Simulation summary

fluorite calcium fluoride by r2SCANh => incompressibility 90 GPa [experimental value: bulk modulus 86.3 GPa (fluorite, 298 K, adiabatic)]
chalcopyrite-type zinc silicon phosphide by PBE0 => incompressibility 93 GPa [experimental value: bulk modulus 97.5 GPa (powder)]
211 MAX phase Ta2AlC by HSEsol => incompressibility 213 GPa [experimental value: bulk modulus 251 GPa (MAX phase)]
neodymium hexaboride (space group Pm-3m, #221) by vdW-DF2 => incompressibility 166 GPa [experimental value: bulk modulus 205 GPa (200 K, from elastic constants)]
gamma-copper(I) bromide by BEEF-vdW => incompressibility 36 GPa [experimental value: bulk modulus 38.7 GPa]
eitelite Na2Mg(CO3)2 by r2SCAN+D4 => incompressibility 78 GPa [experimental value: bulk modulus 71.1 GPa (single crystal, synchrotron single-crystal XRD in a diamond-anvil cell to 13.7 GPa)]
YAB (YAl3(BO3)4) (space group R32) by optB86b-vdW => incompressibility 194 GPa
CaB3O3(OH)5·4H2O (space group P21/c) by optB86b-vdW (remark: it relaxed far from the starting structure) => incompressibility 34 GPa
pyrite-type platinum diarsenide by r2SCAN+D3 => incompressibility 160 GPa [experimental value: bulk modulus 224 GPa (cubic pyrite, powder, synchrotron X-ray diffraction in diamond anvil cell)]
beta-iron monoboride by optB88-vdW => incompressibility 285 GPa [experimental value: bulk modulus 248 GPa (powder, X-ray diffraction in a diamond anvil cell to 24 GPa)]
H-phase Ti2CS by r2SCANh => incompressibility 195 GPa [experimental value: bulk modulus 140 GPa (hexagonal MAX phase, polycrystal, 298 K, sound velocities)]
NaCaB5O6(OH)6·5H2O (space group P-1) by r2SCAN+D4 => incompressibility 42 GPa
A15 niobium-tin by vdW-DF3-opt2 => incompressibility 172 GPa [experimental value: bulk modulus 165 GPa (A15, 35 K, adiabatic)]
Nb2AlC MAX phase (space group P6_3/mmc, #194) by rVV10 => incompressibility 174 GPa [experimental value: bulk modulus 165 GPa (sound velocities)]
half-Heusler HfCoSb (space group F-43m, #216) by DFT-r2SCAN => incompressibility 153 GPa
manganese tetraboride (space group P2_1/c, #14) by DFT-PBEsol => incompressibility 290 GPa [experimental value: bulk modulus 254 GPa (monoclinic, Peierls-distorted, synchrotron powder X-ray diffraction in diamond anvil cell)]
hcp Zn (space group P63/mmc) by vdW-DF2 (remark: it relaxed far from the starting structure) => incompressibility 27 GPa [experimental value: bulk modulus 59.8 GPa (300 K)]
delta′-LiAl3 by PBE0 => incompressibility 69 GPa
scandium fluoride (space group Pm-3m, #221) by DFT-r2SCAN => incompressibility 99 GPa [experimental value: bulk modulus 60 GPa (powder, high-pressure diffraction in silicone oil)]
layered lithium cobalt oxide (space group R-3m, #166) by LAK => incompressibility 159 GPa [experimental value: bulk modulus 149 GPa]
Mg10Si3O14(OH)4 (space group Pnn2) by DFT-HSE06 => incompressibility 151 GPa [experimental value: Mg10Si3O14(OH)4 (superhydrous phase B, Pnnm): bulk modulus 132.2 GPa (300 K, Birch-Murnaghan fit, pressure derivative fixed at 5.8, in situ X-ray diffraction)]
zircon-type dysprosium vanadate by r2SCAN+D3 => incompressibility 149 GPa [experimental value: bulk modulus 118 GPa (powder, high-pressure X-ray diffraction in boron nitride)]
zinc blende gallium phosphide by BEEF-vdW => incompressibility 74 GPa [experimental value: bulk modulus 90 GPa (zincblende, 300 K)]
NaBrO3 (space group P213) by r2SCAN+D3 => incompressibility 36 GPa [experimental value: bulk modulus 30.8 GPa (298 K, adiabatic)]
W (space group Im-3m) by r2SCAN+rVV10 => incompressibility 328 GPa [experimental value: bulk modulus 314 GPa (bcc)]
tetragonal barium molybdate by vdW-DF3-opt2, under hydrostatic pressure => incompressibility 64 GPa [experimental value: bulk modulus 56 GPa (scheelite, high-pressure synchrotron powder X-ray diffraction)]
CsCl-type LaAg (space group Pm-3m, #221) by DFT-PBE => incompressibility 51 GPa [experimental value: bulk modulus 48.9 GPa (270 K, from measured elastic constants)]
NaCl-type lanthanum monosulfide by MS2 => incompressibility 87 GPa [experimental value: bulk modulus 89 GPa]
calcite-type cobalt carbonate by rev-vdW-DF2 => incompressibility 127 GPa [experimental value: bulk modulus 125 GPa]
rhombohedral boron carbide, based on the r2SCAN crystal structure by AFQMC, under hydrostatic pressure (remark: in a supercell of 15 atoms, carried to the infinite crystal by the RPA) => incompressibility 232 GPa [experimental value: bulk modulus 241 GPa (polycrystal, 295 K, ultrasonic pulse-echo overlap)]
AuGa2 (space group Fm-3m) by optB88-vdW => incompressibility 63 GPa
karrooite (magnesium dititanate) (space group Cmcm, #63) by BLYP => incompressibility 153 GPa [experimental value: bulk modulus 165 GPa (karrooite, pseudobrookite type, ordered cations, isothermal, K' fixed at 4, high-pressure X-ray diffraction)]